Calculated properties

rVV10 run on trigonal Ge₂Al₂O₅ (#164) finished: volume = 11.5 Å³/atom
AM05 run on trigonal RuNi₃Cu₂Al₄ (#156) finished: volume = 13.4 Å³/atom
PBE run on rhombohedral Ga₂InAl₂N₅ (#160), -1% biaxial strain in the (0001) plane finished: volume = 9.8 Å³/atom
PET-OMat-S (machine-learned potential) run on tetragonal NiSe (#131) finished: volume = 18.8 Å³/atom; vs measured: NiSe (P63/mmc): volume 15.51 Å³/atom (diffraction)
PET-OMAD-S (machine-learned potential) run on gamma-Ge₃N₄ (#227), +2% uniaxial strain along [110] finished: volume = 10.1 Å³/atom
MACE-MPA-0 (machine-learned potential) run on Th2S3-type Ti₂O₃ finished: volume = 9.1 Å³/atom; vs measured: Ti2O3 (R-3c): volume 10.44 Å³/atom (diffraction)
r2SCAN run on orthorhombic TaRuIrCo (#47), -1.5% biaxial strain in the (100) plane finished: volume = 13.6 Å³/atom
PET-OMAD-S (machine-learned potential) run on orthorhombic InGa₃PAs₃ (#25), -3% uniaxial strain along [010] finished: volume = 23.0 Å³/atom
PET-OMat-S (machine-learned potential) run on Sc3CoC4 (Immm), -3% uniaxial strain along [100] finished: volume = 11.0 Å³/atom; vs measured: unstrained Sc3CoC4 (Immm): volume 11.11 Å³/atom (293 K, diffraction)
PBEsol run on tetragonal BiAlO₃ (#99) finished: volume = 11.7 Å³/atom
PET-MAD-S 1.6 (machine-learned potential) run on Hf4WC5 (R-3m), +1.6% uniaxial strain along [0001] finished: volume = 12.1 Å³/atom
LDA run on monoclinic PtCuAl₂ (#10), +1.5% biaxial strain in the (001) plane finished: volume = 13.9 Å³/atom
PBEsol run on orthorhombic Ga₂B₃P₅ (#44), +1.2% uniaxial strain along [001] finished: volume = 14.7 Å³/atom
PBE run on rhombohedral BaCdSe₂ (#166), at 6 GPa finished: volume = 26.7 Å³/atom
PBEsol run on monoclinic CdZn₂O₃ (#8) finished: volume = 13.1 Å³/atom
TPSS run on Ge3Sn (P-4m2) finished: volume = 26.7 Å³/atom
PET-MAD-S 1.6 (machine-learned potential) run on monoclinic ordered CGe₀.₅Si₂.₅ (#8) finished: volume = 15.1 Å³/atom
PET-MAD-S 1.6 (machine-learned potential) run on AlGaAs2 (P3m1) finished: volume = 22.9 Å³/atom
PBEsol run on rhombohedral MnSnO₃ (#161), -2% biaxial strain in the (0001) plane finished: volume = 11.5 Å³/atom; vs measured: unstrained MnSnO3 (R-3): volume 12.02 Å³/atom (diffraction)
PET-OMat-S (machine-learned potential) run on tetragonal ordered Cd₀.₅Zn₀.₅O (#123) finished: volume = 12.2 Å³/atom
PET-OMat-S (machine-learned potential) run on GeSi2 (P3m1) finished: volume = 21.4 Å³/atom
PET-MAD-S 1.6 (machine-learned potential) run on orthorhombic RhCu (#65), at 6 GPa finished: volume = 12.6 Å³/atom
PBEsol run on tetragonal BaPbZr₂O₆ (#107) finished: volume = 14.6 Å³/atom
PBE+D3(BJ) run on rhombohedral CdSnO₃ finished: volume = 13.5 Å³/atom
PBEsol run on C15 ZrV₂ finished: volume = 15.9 Å³/atom; vs measured: volume 17.15 Å³/atom (diffraction)
PET-OMat-S (machine-learned potential) run on cubic ordered Si₀.₅Sn₀.₅ (#216) finished: volume = 28.0 Å³/atom
SevenNet-0 (machine-learned potential) run on TaSbO5 (Amm2) finished: volume = 14.2 Å³/atom
PBEsol run on Zr3Ge2SiN8 (Pm) finished: volume = 14.2 Å³/atom
PBEsol run on tetragonal SnGe₂Se₃ (#139) finished: volume = 23.2 Å³/atom
r2SCAN run on NaCl-type CsCl finished: volume = 43.0 Å³/atom; vs measured: volume 43.24 Å³/atom (diffraction)
PET-OMat-S (machine-learned potential) run on hexagonal WN (#186) finished: volume = 10.2 Å³/atom; vs measured: WN (P-6m2): volume 10.23 Å³/atom (diffraction)
PBE run on cubic MgAl₂ (#227), +0.75% biaxial strain in the (001) plane finished: volume = 19.1 Å³/atom